Simulation summary

crystal & symmetry & system & measured & method & remark & calculated energy gap [eV] \\
\hline
ordered Na$_{0.5}$Li$_{0.5}$TlS$_2$ & I$\bar{4}$m2, #119 & - & - & r2SCAN & - & 0.88 \\
MgGeTe2 & R-3m & - & - & HSE06+D3 & - & 0.49 \\
ordered Ga$_{0.5}$Al$_{0.5}$Sb & P$\bar{4}$m2, #115 & - & - & r2SCAN & - & 0.73 \\
TiSb2O5 & C2/c & - & - & r2SCAN & - & 2.97 \\
SnTiO$_4$ & Cmm2, #35 & - & - & HSE06 & - & 3.61 \\
Be2GeO4 & P-1 & - & - & HSE06 & - & 5.50 \\
MgPbF$_4$ & Cmc2$_1$, #36 & - & - & HSE06 & - & 6.38 \\
sodium orthovanadate & P2$_1$, #4 & - & - & HSE06 & - & 5.44 \\
AgKTe$_2$ & P4/mbm, #127 & - & - & HSE06 & - & 0.50 \\
antiperovskite Mg$_3$SbN & - & - & Mg3SbN (Pm-3m): smallest direct gap = 1.3 eV (film, 295 K, optical absorption onset) & HSE06 & - & 1.43 \\
ZnSiSbAs & Cc, #9 & - & - & r²SCAN+rVV10 & - & 1.10 \\
SbAs$_3$S$_6$ & P$\bar{1}$, #2 & - & - & HSE06 & - & 2.57 \\
Bi2SnO5 & Cmc21 & - & - & HSE06 & - & 2.96 \\
TiHf$_8$Si$_7$O$_{32}$ & I$\bar{4}$2m, #121 & - & - & r²SCAN+rVV10 & - & 4.79 \\
Ga$_2$InSe$_3$ & Cmcm, #63 & - & - & HSE06 & - & 1.54 \\
W$_2$CuDyO$_8$ & P$\bar{1}$, #2 & - & - & HSE06 & 4f levels left out & 2.50 \\
ordered Zr$_{0.5}$Ti$_{0.5}$Ge & Cmcm, #63 & - & - & r2SCAN & - & 0.00 \\
InTeO$_3$F & P2$_1$/c, #14 & - & - & HSE06 & - & 4.86 \\
Ag2TeS3 & Cc & - & - & DD-r²SCANH with spin-orbit coupling & - & 1.94 \\
CdCu$_2$GeF$_8$ & Cmmm, #65 & - & - & r²SCAN+D4 & - & 0.00 \\
SrLi$_2$O$_2$ & P$\bar{3}$m1, #164 & - & - & HSE06 & - & 5.79 \\
BaThIr2N2 & P-4m2 & - & - & r2SCAN & - & 0.00 \\
Li2PtH2 & I4/mmm & - & - & r²SCAN+D4 & - & 0.00 \\
As$_8$O$_{11}$ & P1, #1 & - & - & r2SCAN & - & 2.17 \\
Zn2GaSbSe2 & P3m1 & - & - & HSE06 & - & 0.84 \\
AsSeI & P3m1, #156 & - & - & r2SCAN & - & 1.45 \\
wurtzite copper iodide & P6$_3$mc, #186 & - & CuI (sphalerite, F-43m): band gap = 3.06 eV (298 K) & HSE06 & - & 2.75 \\
NbZrB$_2$ & Amm2, #38 & - & - & PBE & - & 0.00 \\
AlSiTe3 & P-31m & - & - & HSE06 & - & 1.72 \\
SnAgSm$_3$S$_7$ & P6$_3$, #173 & - & - & HSE06 & 4f levels left out & 2.79 \\
AlTiO3 & R32 & spin-restricted & - & r2SCAN & - & 0.35 \\
wurtzite GaP & P63mc & - & GaP (P63mc): band gap = 2.19 eV (nanostructure, film, 10 K, photoluminescence excitation) & HSE06 & - & 2.13 \\